Computed values

Q: What does r²SCAN give for tetragonal Mg2HfAl in #123 (in the Mg2HfIn lattice)?
A: The D(E) averaged from about 0.2 eV below to about 0.2 eV above E_F is 0.414 states/eV per atom and the mean Fermi speed is 5.567 10⁵ m/s.

Task: estimate the GGA-PBEsol result for rhombohedral Cr2Ti3Hf2N7 in #160.
Answer: ΔE_f -1.49 eV atom⁻¹

Q: What does DFT-LDA give for Pb2GeO4 in I4/mmm?
A: The wavenumber of the lowest-lying optical phonon at the Brillouin zone centre (negative if imaginary) is -68.22 cm^-1.

Task: estimate the BEEF-vdW result for orthorhombic Cu2GeSeTe2 in #36.
Answer: computed energy band gap 0.00 eV

Q: What does PBEsol+DMFT give for rhombohedral SrPd4O8 in #166 (in the SrNi4O8 lattice)?
A: The largest equal-time local magnetic moment of any d shell is 1.149 Bohr magnetons and the m*/m_band is 1.862.

Task: estimate the HSE result for monoclinic CrPt5 in #6.
Answer: D(E) averaged from about 0.4 eV below to about 0.4 eV above E_F 0.604 states/eV per atom and maximum spin magnetic moment on a single atom 3.470 Bohr magnetons

Q: What does WC give for tetragonal rubidium lead trichloride in #140?
A: The computed minimum direct energy gap is 2.235 eV.

Task: estimate the HSE result for monoclinic C12H20CoN2O12 in #12 (pressurized to 1 GPa).
Answer: net spin moment 0.06 Bohr magnetons per atom

Task: estimate the HSE result for monoclinic Ga3PAs2 in #15 (remark: doubtful: it includes the strain energy of another functional's geometry).
Answer: ΔE_f -0.02 eV atom⁻¹

Q: What does HSEsol give for L10 AuCu in P4/mmm (+1.6% uniaxial strain along [110]) (remark: doubtful)?
A: The mean Fermi speed is 11.46 10⁵ m/s.

Q: What does PET-OMat-S (machine-learned potential) give for orthorhombic MnAu5 in #38?
A: The polycrystalline shear modulus in the Voigt-Reuss-Hill approximation is 23.72 GPa, the Young's modulus E in the Hill approximation is 66.96 GPa, the highest phonon frequency at q = 0 for the cell used in the calculation is 157.6 cm^-1, the Hill-averaged Poisson ratio is 0.412, the v_L (polycrystal) is 3.098 km/s and the transverse elastic wave velocity in the polycrystal is 1.201 km/s.

Task: estimate the r²SCAN result for PbCd4Te5 in R3m.
Answer: average volume per atom 37.5 A^3/atom

Task: estimate the r²SCAN result for tetragonal IrNiCu3Al5 in #99.
Answer: D(E) averaged from about 0.2 eV below to about 0.2 eV above E_F 0.285 states/eV per atom, elastic modulus C12 137.0 GPa and elastic modulus C44 118.8 GPa

Task: estimate the r²SCAN result for orthorhombic TaNiCu2 in #59.
Answer: D(E) averaged from about 0.2 eV below to about 0.2 eV above E_F 0.516 states/eV per atom

Task: estimate the PET-OMat-S (machine-learned potential) result for KTlO in C2/m.
Answer: average volume per atom 24.9 A^3/atom
In the lab, KTlO (C2/m) shows a volume of 23.41 Å³/atom (diffraction).

Q: What does r²SCAN give for tetragonal In3BiTe4 in #139?
A: The average volume per atom is 31.7 A^3/atom.

Task: estimate the GGA-PBEsol result for Al5Sn2 in C2/m.
Answer: average nearest-neighbor distance at the 12-coordinate Al site 3.053 angstrom

Q: What does r2SCAN+SOC give for CdWN2 in P63/mmc (on the lattice of ZnWN2)?
A: The electron effective mass is 0.59 m0.

Task: estimate the HSE06+D3(BJ) result for monoclinic antimony(III) oxide in #11 (pressurized to 2 GPa).
Answer: computed energy band gap 3.61 eV
When Sb2O3 (senarmontite, Fd-3m) at ambient pressure is measured, the band gap is 4.2 eV.

Q: What does GGA-PBEsol give for tetragonal Ti2MnPt2CuGa2 in #115?
A: The ΔE_f is -0.59 eV atom⁻¹.

Q: What does PBEsol+DMFT give for tetragonal Ni5Au2Sb in #139?
A: The largest persistent d-electron local moment in the paramagnet is 0.202 Bohr magnetons, the largest equal-time local magnetic moment of any d shell is 0.997 Bohr magnetons and the m*/m_band is 1.650.

Task: estimate the GGA-PBEsol result for orthorhombic Co2Pt2NiAl5 in #38 (+2.4% strain applied along the [010] axis).
Answer: net spin moment 0.02 Bohr magnetons per atom

Q: What does HSE give for cubic Rb2AuTlF6 in #225 (in the Rb2AgTlF6 lattice) (remark: doubtful)?
A: The computed minimum direct energy gap is 0.309 eV.

Q: What does SCAN+rVV10 give for tetragonal Cu2CaSiTe4 in #121?
A: The ΔE_f is -0.40 eV atom⁻¹.

Q: What does PET-OMat-S (machine-learned potential) give for trigonal KCoGaF6 in #149?
A: The polycrystalline shear modulus in the Voigt-Reuss-Hill approximation is 14.70 GPa, the Young's modulus E in the Hill approximation is 38.78 GPa, the Hill-averaged Poisson ratio is 0.319, the v_L (polycrystal) is 4.110 km/s, the transverse elastic wave velocity in the polycrystal is 2.119 km/s and the Θ_D (elastic) is 281.1 K.

Q: What does r²SCAN give for tetragonal YFeGe in #129 (remark: doubtful: the cells may be in different spin or electronic states, so their differences needn't come from the stated change)?
A: The D(E) averaged from about 0.2 eV below to about 0.2 eV above E_F is 0.816 states/eV per atom.

Task: estimate the GGA-PBEsol result for hexagonal ScGa3C3 in #194 (remark: without LO-TO splitting).
Answer: maximum zone-center phonon frequency (no LO-TO splitting) 694 cm^-1

Q: What does HSE06+D3 give for Xe in Im-3m?
A: The average volume per atom is 72.8 A^3/atom.

Q: What does DFT-LDA give for rhombohedral SnSi7C3Ge5 in #160 (+0.75% shear, axes [1-100] and [11-20])?
A: The D(E) averaged from about 0.4 eV below to about 0.4 eV above E_F is 0.107 states/eV per atom.

Q: What does r²SCAN give for monoclinic MgAl in #12 (in the MgGa lattice) (remark: doubtful)?
A: The mean Fermi speed is 10.87 10⁵ m/s.

Q: What does r2SCAN+D3(BJ)+SOC give for Mg2In4AlZnSn4 in I222 (remark: doubtful)?
A: The D(E) averaged from about 0.4 eV below to about 0.4 eV above E_F is 0.337 states/eV per atom.

Q: What does vdW-DF2 give for orthorhombic HfRhSn in #62?
A: The D(E) averaged from about 0.4 eV below to about 0.4 eV above E_F is 0.576 states/eV per atom.